DFT results

* Ca2GaSb(010) slab in Amm2, 9.2-Å-thick slab: PBEsol specific surface energy 0.86 J/m^2
* ScBi2GaO6 in R3, Pb replacing Bi (site 1 of 2), 1/8 substitution: LDA (remark: doubtful: it includes the strain energy of another functional's geometry) ΔE_sub 0.91 eV
* CaLa3Sn2 in P-3m1: PBE enthalpy of formation -0.59 eV atom⁻¹
* CaAl2Si2(11-20) slab in P-3m1, 4.1-Å-thick slab: PBE+D4 electron affinity (EA) 3.66 eV
* InAs, thin film exposing the (110) face, thickness ≈ 11 Å, Sb substituted for the outermost As: HSE06 calculated band gap 0.99 eV
* NiAs-type SnCu in P63/mmc: LDA cell length a 4.076 Å, unit-cell edge length c 4.936 Å, D_calc 8.521 g cm⁻³, mean NN distance 2.563 Å, shortest interatomic contact 2.468 Å; vs expt.: a = 4.2, c = 5.1 Å (NiAs type (B8))
* NiTe, (10-10) film, about 14 Å thick, with Se for the outermost Te: PBE+D2 work function φ 4.99 eV
* Au3In(001) slab in Pmmn, 10.2-Å-thick slab: PBE work function φ 4.63 eV
* ZrSiC2(11-20) slab in R3m, 8.2-Å-thick slab: LDA (remark: doubtful: it includes the strain energy of another functional's geometry) specific surface energy 1.59 J/m^2
* Fe2SeTe in P-6m2, Cl replacing Se, 1/8 substitution: PBE DOS within ~0.4 eV of EF 1.063 states/eV per atom, spin polarization P close to the Fermi level -46.85 %, total spin moment per cell 36.71 Bohr magnetons, max. atomic spin moment ms 2.444 Bohr magnetons
* Cr2ICl2Br3, freestanding sheet: r2SCAN (remark: doubtful: the cell and its end members may not have kept one structure) mixing enthalpy ΔH_mix with respect to Cr2Cl3Br3 and Cr2I3Br3 in the same 2D structure -2.983 meV atom⁻¹
* Al2PAs(010) slab in Cm, 17.9-Å-thick slab: PBE0@PBE calculated lowest direct band-gap energy E_dir 2.823 eV
* Pb2SSe(110) slab in P4/mmm, 6.0-Å-thick slab: PBE (remark: doubtful: it includes the strain energy of another functional's geometry) specific surface energy 0.19 J/m^2
* β-InSe, freestanding sheet, 2-layer stack: PBE+D3(BJ) calculated lowest direct band-gap energy E_dir 1.130 eV; vs expt.: InSe (P63/mmc): band gap 1.34 eV (as the energy of the lowest free exciton, at 17 K, by optical absorption, on a single crystal)
* hexagonal La2O2S(10-11) slab, 9.3-Å-thick slab: LDA calculated band gap 2.75 eV
* Al2TeSe, Hg replacing Al (next to 1 Al and 3 Te) in a sheet, 1/18 substitution: revPBE+D3 (remark: doubtful) work function φ 4.97 eV
* HfZrSiGeO8 in I-4m2: MACE-MPA-0+D3(BJ) (machine-learned potential) incompressibility 209 GPa
* Sn3Si in I-42d, (110) surface, 8.4 Å film: PBEsol work function φ 4.26 eV
* In4AsP3 in P-43m: PBE+D3(BJ) enthalpy of formation -0.19 eV atom⁻¹
* Y2TeO6 in R-3, (10-11) surface, 14.7 Å film: HSE06@PBE calculated lowest direct band-gap energy E_dir 4.796 eV
* PtSeTe in P3m1, freestanding sheet, 4-layer stack: PBE+D3(BJ) mean NN distance 2.606 Å, height difference Δz between the highest and lowest atoms 17.57 Å, avg. interlayer spacing 4.962 Å
* HgSbSeS2, freestanding sheet: PBEsol+D3 electron effective mass 0.32 m_e
* HfZr2N3 in Immm, (001) surface, 9.6 Å film: PET-OMAD-S (machine-learned potential) specific surface energy 2.68 J/m^2
* InGaS2 in P63mc, freestanding sheet, 4-layer stack: r2SCAN+D3(BJ) (remark: doubtful) electron affinity (EA) 5.54 eV
* ScGa2Al3N6 in C2/m: PBEsol ⟨ε∞⟩ 6.967
* PtPb4(001) slab in Ccce, 13.3-Å-thick slab: PBEsol (remark: doubtful) DOS within ~0.2 eV of EF 0.515 states/eV per atom
* rock-salt HfC in Fm-3m, (110) surface, 11.3 Å film: LDA (remark: doubtful) total DOS at the Fermi energy 0.323 states/eV per atom
* ZrTi2N3 in P-3m1, Mo replacing Ti, 1/8 substitution: PBE DOS within ~0.4 eV of EF 0.400 states/eV per atom
* Cd2Zn3S3Se2(11-20) slab in R3m, 5.9-Å-thick slab: PBE valence band maximum below the vacuum level 5.91 eV
* chalcopyrite MgSiN2(110) slab in I-42d, 4.9-Å-thick slab: HSE06@PBE calculated lowest direct band-gap energy E_dir 3.417 eV; vs expt.: MgSiN2 (Pna21): smallest direct gap 6.35 eV (film, optical transmittance)
* B1 TlCl, neutral Cu in an interstitial position, 32-atom simulation cell, Tl-rich chemical potentials: r2SCAN (remark: doubtful) E_form 2.01 eV
* HfTiO4 in Pmn21, (100) surface, 3.9 Å film: PBEsol valence band maximum below the vacuum level 7.62 eV